First-principles data

Calculations on monoclinic PdTiTe2 in P2_1/c, no. 14 with r2SCAN+rVV10 yield a net magnetization of 0.0 μB per atom.
Calculations on trigonal Nb2IrTe6 in P-31m, no. 162 (without spin polarization) with r2SCAN+rVV10 yield an atomic volume of 27 A^3/atom.
With a hybrid's calculation of manganese's light (HSE06 ΔSCF on r2SCAN+U's structure, scaled to measurement), we obtain for monoclinic MgP2O6 in C2/c, no. 15 a Mn²⁺ photoluminescence (PL) energy of 2.066 eV.
Calculations on tetragonal Th4GeSe3 in I4/mmm, no. 139 with r2SCAN meta-GGA yield an enthalpy of formation of -1.6 eV per atom.
With HSE06 hybrid DFT, we obtain for rhombohedral Sc3AlO6 in R-3, no. 148 a computed VBM–CBM gap of 6.3 eV.
Calculations on rhombohedral ordered LiBr0.5Cl0.5 in R-3m, no. 166 with TDDFT on the F centre (PBE0, in an embedded cluster) yield a mean F-center absorption energy (TDDFT) of 3.26 eV, a lowest F-center absorption energy (TDDFT) of 3.00 eV and a F-center band splitting (TDDFT) of 0.40 eV.
Calculations on orthorhombic Ag2S3 in Fdd2, no. 43 with the study of doping limits (r2SCAN, against HSE06's band edges) yield a p-type Fermi level limit above Ev of -0.43 eV.
Calculations on the (10-10) face of trigonal ordered Mg0.8Cd0.2Se in P3m1, no. 156 with r2SCAN+rVV10 yield an E_surf of 0.6 J m⁻².
Calculations on monoclinic InAsTe3 in C2/m, no. 12 with r2SCAN meta-GGA yield an enthalpy of formation of -0.2 eV per atom.
Calculations on tetragonal LiSc3Te4 in I4/mmm, no. 139 with r2SCAN+rVV10 (remark: 97% if the elements aren't told apart) yield a fractional area of the dominant set of symmetry-equivalent faces on the Wulff polyhedron of 63 %.
Calculations on orthorhombic Y3Fe2Si3 in Cmcm, no. 63 with r2SCAN meta-GGA yield an enthalpy of formation of -0.6 eV per atom.
With a fit to the RPA's screening (on r2SCAN's bands), we obtain for monoclinic BaTbAgS3 in C2/m, no. 12 an inverse screening radius of 1.28 Å⁻¹.
Calculations on orthorhombic La2ZnO4 in Cmce, no. 64 with r2SCAN meta-GGA yield a shear elastic modulus of 63 GPa and a Young's modulus (Y) of 163 GPa.
With r2SCAN meta-GGA, we obtain for hexagonal Ho6NiBi2 in P-62m, no. 189 a compression modulus of 63 GPa.
With r2SCAN meta-GGA, we obtain for Y4Fe3Al16 in Pm an enthalpy of formation of -0.3 eV per atom.
With r2SCAN, against HSE06's band edges, we obtain for Mn(Ga) in monoclinic SrGa2O4 in P2_1/c, no. 14 a donor transition level below the conduction band minimum of 2.57 eV, an acceptor level above the VBM of 3.84 eV and a min(ET − EV, EC − ET) for the deepest defect level of 2.37 eV.